First-principles data

Crystal & Symmetry & System & Functional & Remark & Result & experimental value \\
\hline
ordered Hf₀.₅Zr₁.₅N(010) surface & Amm2 & 15.2 Å thin film & MACE-MPA-0 (machine-learned potential) & - & γ_surf 1.9 J/m² & - \\
MoP & P3m1 & Cu(Mo) defect, 1 of 18 replaced & PBEsol & doubtful & substitutional energy 2.5 eV & - \\
ZrTa₂N₄ & Cmcm & As(N) defect (next to 4 Ta), x_As = 6.25% & PBEsol & doubtful: the cell isn't fully relaxed & DOS near EF (about ±0.4 eV) 0.276 states/eV per atom & - \\
Heusler TiCo₂Ge(110) surface & - & 6.1 Å thin film & r2SCAN & doubtful & workfunction 4.4 eV & - \\
FeZn₂(001) surface & Cmcm & 6.3 Å thin film & r2SCAN+rVV10 & doubtful & spin polarization near EF -53.49 % & - \\
CoPdSn₂(101̄0) surface & P3̄m1 & 10.2 Å thin film & PBEsol & - & average nearest-neighbor distance ⟨dNN⟩ 2.553 Å; vertical distance between the film's topmost and bottommost nuclei 8.585 Å; minimum atomic pair distance r_min 2.476 Å & - \\
Al5N3As2 & C2 & - & MS-PBEl & - & theoretical band gap 1.2 eV & - \\
BaCaAuO₂Cl & P2/m & - & HISS & - & directionally averaged hole effective mass (harmonic mean) 2.666 m_e; isotropic shear modulus μ (Hill approximation) 20.07 GPa; aggregate Young's modulus Y (VRH) 53.10 GPa; highest Γ-point phonon frequency of the simulation cell 628.8 cm⁻¹; mixing energy relative to Ba₂AuO₂Cl and Ca₂AuO₂Cl in the R3̄m structure 35.78 meV atom⁻¹; ν_VRH 0.323 & - \\
beta-Co₂As₂O₇(110) surface & C2/m & 9.9 Å thin film & r2SCAN+rVV10 & - & γ_surf 0.6 J/m² & - \\
Mg2Zn2S3Te & P3m1 & neutral Zn interstitial, 32-atom cell & r2SCAN & - & max. displacement of host atoms 0.290 Å & - \\
Au₁₂InSi & R3̄ & - & PET-OMAD-S (machine-learned potential) & - & isotropic shear modulus μ (Hill approximation) 15.49 GPa; aggregate Young's modulus Y (VRH) 44.78 GPa; second-order elastic constant C11 191.8 GPa; second-order elastic constant C12 134.2 GPa; second-order elastic constant C13 126.2 GPa; second-order elastic constant C33 129.1 GPa & - \\
ordered PbSe₀.₅Te₀.₅ & P4/nmm & neutral Te(Se) defect, 32-atom host supercell & PBEsol & - & theoretical largest spacing between adjacent energy levels near the Fermi level 0.211 eV; theoretical occupied-unoccupied gap 0.211 eV & undoped PbSe0.5Te0.5 (alloy, Fm-3m): band gap 0.3 eV (300 K, optical gap) \\